Formula  Space group  System  observed  Theory  Remark  Cell volume per atom [A^3/atom]
SnO2  Fddd  -  SnO2 (P42/mnm): volume 11.91 Å³/atom (diffraction)  AM05  -  14
cotunnite-type strontium hydride  -  -  volume 14.93 Å³/atom (293 K, diffraction)  DFT (PBEsol)  -  14
Nb3GaC2  P63/mmc  -  -  HSE06 hybrid DFT  -  13
ZrMoS2SeTe  P1, no. 1  -  -  r2SCAN+D3(BJ)  -  22
GaAlNP  R3m, no. 160  biaxial ε∥ = -1%, (0001) plane  -  BLYP+D3(BJ)  -  16
Y3InN  Pm-3m, no. 221  biaxial ε∥ = +0.75%, (001) plane  -  r2SCAN meta-GGA  -  23
LiLuSTe  P3m1, no. 156  -  -  mBEEF  -  25
InVO4 (indium vanadate)  I41/a, no. 88  -  InVO4 (Cmcm): volume 13.53 Å³/atom (diffraction)  optB86b-vdW  -  11
AgH4WNS4  I-4, no. 82  -  -  SCAN+rVV10  -  16
AcLuO3  Cm, no. 8  -  -  r2SCAN meta-GGA  doubtful: the cell's symmetry or starting geometry may have kept it from a lower structure  16
Zr2AuAg  P4mm, no. 99  -  -  WC  -  19
HgZn4S5  I-4  -  -  PET-OMAD-S (machine-learned potential)  -  20